Benchmark for UNCl (P4/nmm)

Volume. Calculations give 17.35 Å³/atom with HSE06+D3(BJ), 17.64 Å³/atom with MACE-MPA-0 (machine-learned potential), 20.71 Å³/atom with GGA-PBE, 18.15 Å³/atom with r²SCAN, 19.73 Å³/atom with vdW-DF2, 18.28 Å³/atom with rVV10 and 16.87 Å³/atom with GGA-PBEsol. Experiment gives 17.97 Å³/atom (diffraction).

Lattice constant c. Calculations give 6.97 Å with GGA-PBEsol and 7.16 Å with rVV10. In the lab it is 6.811 Å (PbFCl type).

Lattice constant a. Calculations give 3.815 Å with GGA-PBEsol and 3.914 Å with rVV10. In the lab it is 3.979 Å.